Simulation summary

According to MACE-MPA-0 (machine-learned potential), BaZn2P2 [I4/mmm, tetragonal] has a volume of 22.2 Å³ per atom. As measured, BaZn2P2 (I4/mmm) has a volume of 21.37 Å³/atom (diffraction). At the PBEsol level, hexagonal Mn3Ge (+2.4% biaxial strain in the (0001) plane) shows a volume of 11.9 Å³ per atom. At the vdW-DF-C09 level, Zr3Si5 [P-62m] shows a volume of 16.7 Å³ per atom. At the HSE06 level, AuAl [Pnma, orthorhombic] shows a volume of 17.2 Å³ per atom. According to PBEsol, MgAg2TiS4 [I-42m, tetragonal] has a volume of 22.0 Å³ per atom. At the PBEsol level, cadmium silicon phosphide [I-42d, tetragonal] (+3.6% uniaxial strain along [110]) shows a volume of 21.2 Å³ per atom. According to HSE06, Li2MnSnSe4 [I-4, tetragonal] (-3% biaxial strain in the (001) plane) has a volume of 25.1 Å³ per atom. According to PBEsol, orthorhombic beryllium silicon nitride [Pna2_1, orthorhombic] has a volume of 8.3 Å³ per atom. Measurements on it find a volume of 8.36 Å³/atom (diffraction). At the r2SCAN level, Hg2ZnSSe2 [P3m1] shows a volume of 26.0 Å³ per atom. According to HSE06, LiSr2AsO [P4/mmm] has a volume of 21.1 Å³ per atom. According to PET-OMat-S (machine-learned potential), YInSc2Te2 [P4mm, tetragonal] (+1.6% biaxial strain in the (001) plane) has a volume of 27.4 Å³ per atom. At the HISS level, La3Zn2 [I4/mmm, tetragonal] shows a volume of 29.9 Å³ per atom. At the PBEsol level, ScHfSb [P4/nmm] shows a volume of 22.1 Å³ per atom. At the HISS+SOC level, Sn2Si3Ge3 [Pm, monoclinic] shows a volume of 24.2 Å³ per atom. According to r2SCAN+rVV10, VCo [Cmmm, orthorhombic] has a volume of 11.3 Å³ per atom. At the PET-MAD-S 1.6 (machine-learned potential) level, Fr2AsCl5 [I4mm, tetragonal] shows a volume of 34.6 Å³ per atom. At the SevenNet-0 (machine-learned potential) level, Ag2GaBO4 [I-4, tetragonal] shows a volume of 11.7 Å³ per atom. According to SevenNet-l3i5 (machine-learned potential), FeCuN [P4/nmm] (at 8 GPa) has a volume of 9.6 Å³ per atom. According to r2SCAN, Ca4N2ClI [P-6m2] (at 4 GPa) has a volume of 19.7 Å³ per atom. According to HSE06, Sn3SeTe2 [P3m1, trigonal] has a volume of 30.8 Å³ per atom. At the r2SCAN level, rock-salt InN [Fm-3m] (-0.8% biaxial strain in the (110) plane) shows a volume of 12.5 Å³ per atom. When unstrained InN (P63mc) is measured, the volume is 15.39 Å³/atom (diffraction). According to PET-OMat-S (machine-learned potential), SrAg2GaGe [Imm2, orthorhombic] has a volume of 22.5 Å³ per atom. At the HSE06+D3(BJ) level, Ga2Te2S3 [C2/m, monoclinic] shows a volume of 24.1 Å³ per atom. According to SevenNet-0 (machine-learned potential), La3FeRu2Co6 [C2/m, monoclinic] has a volume of 18.1 Å³ per atom. According to LDA, ScRhTe [F-43m, cubic] has a volume of 19.6 Å³ per atom. According to HSE06, Cs2Pd3Se4 [Fmmm] has a volume of 30.2 Å³ per atom. At the r2SCAN level, Co4HfGa3 [Im-3m, cubic] shows a volume of 12.6 Å³ per atom. According to r2SCAN+SOC, Ta2NbIr [P42/mmc] has a volume of 17.0 Å³ per atom. According to r2SCAN+rVV10, antiperovskite Sc3InN has a volume of 17.5 Å³ per atom. Measurements on Sc3InN (Pm-3m) find a volume of 17.60 Å³/atom (diffraction). At the PET-OMat-S (machine-learned potential) level, Sr2Ni2OSe2F2 [I4/mmm, tetragonal] (at 12 GPa) shows a volume of 14.9 Å³ per atom. At the r2SCAN+SOC level, In2GaAsSb2 [P-4m2, tetragonal] shows a volume of 30.8 Å³ per atom. At the HSE12 level, Cu3Sn [I4/mmm, tetragonal] shows a volume of 14.4 Å³ per atom. In the lab, Cu3Sn (Cmcm) shows a volume of 14.29 Å³/atom (293 K, diffraction).